Mg1 O3 Zn2 in Imm2, No. 44, (010)-oriented surface, d_slab = 4.9 Å; hybrid DFT (HSE06); computed E_g (direct) 3.788 eV; vs experiment: Mg1 O3 Zn2 (alloy, P63mc): band gap 3.99 eV (film, optical transmission)
Ga3 O14 Si2 Sr3 Ta1 in P321, No. 150, neutral tantalum on the gallium site, 46-atom simulation cell; DFT (PBEsol) (remark: doubtful: the moment doesn't fit the electron count, so bands are partly filled on this k-mesh); net spin magnetization integrated over the cell 0.993 μB; maximum local spin moment 0.279 μB
NaCl-type TlI, (110)-oriented surface, d_slab = 15.1 Å; DFT (PBE); electron affinity 2.95 eV; vs experiment: TlI (Cmcm): electron affinity 3 eV (p-type)
Sb2 Se1 Te2 in R3m, No. 160, ultrathin sheet, 2-layer; rev-vdW-DF2; CBM effective mass 0.10 m0